| Formula | Space group | System | Functional | Cell volume per atom [Å³/atom] | experiment |
|---|---|---|---|---|---|
| cubic LuIn3 | Pm-3m | - | r2SCAN | 23.8 | volume 23.59 Å³/atom (diffraction) |
| orthorhombic MnFe6Pt | Cmmm | P = 1.5 GPa | PBE | 12.1 | - |
| orthorhombic SnGe | Pmna | - | PET-OMAD-S (machine-learned potential) | 28.3 | - |
| WC-type molybdenum mononitride | P-6m2 | - | MACE-MPA-0 (machine-learned potential) | 9.9 | MoN (P63mc): volume 10.01 Å³/atom (diffraction) |
| trigonal CdZrCSe | P3m1 | +1% axial strain in the [0001] direction | r2SCAN | 23.0 | - |
| tetragonal MgSc2Ga2 | P4/mbm | +0.5% (001) biaxial strain | PBEsol | 19.4 | unstrained MgSc2Ga2 (P4/mbm): volume 20.07 Å³/atom (293 K, diffraction) |
| orthorhombic MnFe2Ni3 | Pmmm | -1.5% (100) biaxial strain | MEAM (force field) | 11.4 | - |
| trigonal MgZnSe2 | P3m1 | +2.4% (0001) biaxial strain | PBE | 26.0 | - |
| monoclinic strontium (Sr) | C2/m | - | PET-OMAD-S (machine-learned potential) | 52.1 | Sr (Fm-3m): volume 56.32 Å³/atom (diffraction) |
| hexagonal LuNbSe4 | P-6m2 | - | PBE+D3(BJ) | 23.3 | - |
| trigonal InGaB2N4 | P3m1 | - | r2SCAN | 9.5 | - |
| rhombohedral Mg3InAlO6 | R3m | P = 10 GPa | PET-OMat-S (machine-learned potential) | 11.4 | - |
| tetragonal InGa2N3 | I-4m2 | -2% axial strain in the [001] direction | PET-OMat-S (machine-learned potential) | 13.0 | - |
| trigonal InGa2Sb3 | P3m1 | - | PET-OMAD-S+D3(BJ) (machine-learned potential) | 29.4 | - |
| cubic Ge3Sn | Fm-3m | - | PBE | 21.5 | - |
| In2AlGaO6 | Cm | - | PBEsol | 11.6 | - |
| trigonal ScCu2GaO4 | P312 | -1.5% (0001) biaxial strain | PBEsol | 11.5 | - |
| rock-salt TiN | Fm-3m | - | r2SCAN | 9.5 | volume 9.51 Å³/atom (diffraction) |
| HfSi5Ge6 | Cm | - | PBEsol | 20.7 | - |
| trigonal In4PAs2Sb | P3m1 | P3m1 ordered phase, 30% dissimilar pairs | r2SCAN | 29.4 | - |
| InGa4P4Sb | R3m | -0.5% uniaxial strain along [0001] | PET-OMAD-S (machine-learned potential) | 22.6 | - |
| hexagonal Zr2VC | P6_3/mmc | - | SevenNet-0 (machine-learned potential) | 17.6 | - |
| orthorhombic Ti2TaNi2PdGe3 | Amm2 | -1.5% (001) biaxial strain | vdW-DF | 15.2 | - |
| cubic lead titanium oxide | - | P = 16 GPa | PBEsol | 11.2 | PbTiO3 (P4mm) at ambient pressure: volume 12.66 Å³/atom (90 K, diffraction) |
| trigonal calcium digermanide (CaGe2) | P-3m1 | - | revTPSS | 22.9 | - |
| B1 lead monoselenide | - | rock-salt (B1) input geometry | rev-vdW-DF2 | 29.3 | volume 28.71 Å³/atom (diffraction) |
| tetragonal MoAlN2 | P4/mmm | - | PET-OMAD-S (machine-learned potential) | 9.3 | - |
| Pb2SbBr | P3m1 | +0.75% biaxial strain in the (0001) plane | PET-OMat-S (machine-learned potential) | 40.0 | - |
| tetragonal SnSi2 | I-4m2 | - | PBE | 25.2 | - |
| monoclinic ZrO2 | P21/c | - | PET-MAD-S 1.6 (machine-learned potential) | 11.8 | volume 11.70 Å³/atom (diffraction) |
| Pt3Au | Pm-3m | - | AM05 | 15.5 | - |
| monoclinic Cd4SiS6 | Cc | - | SevenNet-l3i5 (machine-learned potential) | 24.2 | volume 22.78 Å³/atom (diffraction) |